Computed values

Compound; Space group; System; Method; Remark; Result; lab value
Gd2CuMnO6; P21/m; -; r2SCAN+U; -; "largest atomic moment 6.86 μB; magnetisation 0.00 T; lead of parallel spins over the best other order -14 meV per magnetic atom"; -
Ba4PdAs2; Cc; (10-1) surface; r2SCAN+rVV10; perhaps lowered by a distortion; surface energy 0.66 J/m²; -
CaBeP2; Pnma; -; HSE06; -; computed band gap 0.00 eV; -
LiCuMgGeTe4; I-4; -; HSE06; -; computed least direct gap 1.65 eV; -
ScSbSe2S; Pnma; -; r2SCAN; -; "density 4.52 g/cm³; energy above competing phases 58 meV/atom; cohesive energy 4.06 eV/atom"; -
TmBiO3; C2/c; -; HSE06; -; formation energy -2.43 eV per atom; -
orthorhombic GeS; Pnma; -; HSE06; -; computed least direct gap 1.71 eV; smallest direct gap 1.6 eV (single crystal, room-temperature absorption)
Cu2SiTe2Se; Cmc2_1; -; derived from AMSET without the carriers' screening of phonons (r2SCAN's bands fitted to HSE06's, with spin-orbit coupling), and from the phonons' Boltzmann equation (r2SCAN); -; peak figure of merit with electrons at 600 K for the lattice scaled from 300 K 0.46; -
(110) CdCrTe2 surface; I-42d; -; r2SCAN; -; work function 4.91 eV; -
Mn6Al5Si6; I4/mmm; gap: HSE06, wavelength: 365, period: 100, width: 30, height: 150; Meep, on r2SCAN+rVV10; -; "wire-grid extinction ratio at 365 nm 59.7 dB; wire-grid transmittance at 365 nm 57 %"; -
VO; Pmmn; (121) surface; r2SCAN+U; -; surface energy 1.98 J/m²; -
ordered AgBe3Ga0.5Al0.5O5; P-3m1; -; r2SCAN; -; formation energy -2.47 eV per atom; -
Fe4CoAlSi4; P4mm; (110) surface; r2SCAN; -; surface energy 1.87 J/m²; -
LaCu4P3; P4/nmm; (112) surface; r2SCAN; -; surface energy 0.66 J/m²; -
SrPtAl4Si2; P4/mmm; (001) surface; r2SCAN; -; work function 2.44 eV; -
CdIn6As4Se4; F-43m; -; r2SCAN+rVV10; -; volume 29.1 Å³ per atom; -
AgZnGaS3; Cm; -; HSE06; -; computed least direct gap 1.98 eV; -
Ti4N3; Cmmm; -; r2SCAN; -; "density 5.17 g/cm³; energy above competing phases 14 meV/atom; cohesive energy 6.48 eV/atom; states at Fermi level 0.52 per eV per atom"; -
SrAcGaTiO6; F-43m; -; PBE0; -; "computed least direct gap 5.65 eV; computed band gap with spin-orbit coupling 5.62 eV; density 7.31 g/cm³; energy above competing phases 7 meV/atom"; -
Ga6Sn2GeSe9; P31m; -; HSE06; -; computed band gap with spin-orbit coupling 1.41 eV; -
CaHgSiS4; Ama2; -; r2SCAN+rVV10; -; net magnetic moment 0.00 μB per atom; -
(001) Mn2FeCo2 surface; I4/mmm; -; r2SCAN; -; work function 3.83 eV; -
ordered GeSe0.5S0.5; Pmc2_1; -; r2SCAN; -; net magnetic moment 0.00 μB per atom; -
SmBiAl2O6; Pmn21; temperature: 300; Boltzmann equation in PET-OMat, on a structure that the potential relaxed and DFT didn't; -; "mean lattice thermal conductivity at 300 K by the Boltzmann equation in a learned potential 3.04 W/(m K); lattice thermal conductivity in its best direction at 300 K by the Boltzmann equation in a learned potential 3.51 W/(m K); lattice thermal conductivity in its worst direction at 300 K by the Boltzmann equation in a learned potential 2.47 W/(m K); ratio of the best direction's lattice thermal conductivity to the worst's at 300 K by the Boltzmann equation in a learned potential 1.43; mean lattice thermal conductivity with one isotope of each element at 300 K by the Boltzmann equation in a learned potential 3.05 W/(m K); mean width of the phonons, as a share of their frequency, at 300 K by the Boltzmann equation in a learned potential 3.11 %"; -
4H-zinc(II) sulfide; -; -; HSE06; -; computed band gap 3.41 eV; band gap 3.85 eV (4H)
Cs8Cd9Te15; Cm; gap: HSE06, wavelength: 589, thickness: 500; r2SCAN with spin-orbit coupling, by independent particles and with the shift to HSE06's gap, where absorption reaches 1 per μm; -; photon energy at which absorption reaches 1 per μm with spin-orbit coupling 1.24 eV; -
YAg3OBr3Cl; P4/nmm; -; r2SCAN; -; net magnetic moment 0.00 μB per atom; -
HgBeTe2; I-42d; carriers: electrons; full matrix elements in PBEsol, on HSE06's bands; -; electron mobility from full matrix elements 250 cm²/(V s); -
(0001) Al2Ti5N8H2 surface; P-3m1; -; r2SCAN; -; work function 1.54 eV; -
AgAuGa2Te4; I-4; -; r2SCAN+rVV10; -; net magnetic moment 0.00 μB per atom; -
MoOs4B5; P-6m2; -; r2SCAN, intrinsic part, bands filled at 300 K; -; "spin Hall conductivity in r2SCAN 198 ħ/e S/cm; spin Hall conductivity in r2SCAN with the spin along its own flow 42 ħ/e S/cm"; -
TeSe4; Cc; -; r2SCAN+D4; -; net magnetic moment 0.00 μB per atom; -